Calculated properties

formula  space group  case  method  cell volume per atom [A^3/atom]  measured
CuAsS  P-3m1  -  HISS+SOC  19.3  CuAsS (Pnma): volume 19.35 Å³/atom (298 K, diffraction)
La2AsTe  P4/mmm  -  MS0  31.5  -
chalcopyrite AgInTe2  -  under an applied pressure of 1.5 GPa  DFT-PBEsol  32.0  AgInTe2 (I-42d) at ambient pressure: volume 33.02 Å³/atom (diffraction)
Si2GeGa  Cm  -  DFT-PBEsol  18.7  -
rubidium gallium bromide Rb4GaBr5  I4  -  r2SCAN0  39.5  -
Ag2CdGeTeSe3  Cm  -  DFT-r2SCAN  27.8  -
intermetallic BaPdIn2  Cmcm  -  DFT-HSE06  28.4  -
intermetallic PtAg3  Pm-3m  ε_[001] = +1%, uniaxial  DFT-HSE06  16.9  -
intermetallic WPt3  P4/mmm  -  PET-MAD-S 1.6 (machine-learned potential)  15.3  -
Rb2InBiI6  R3  at 1 GPa  DFT-HSE06  45.7  -
Ca2AgAu5Ga4  Immm  -  DFT-PBEsol  19.0  -
LaPdGeO  P4/nmm  -  DFT-r2SCAN  18.1  -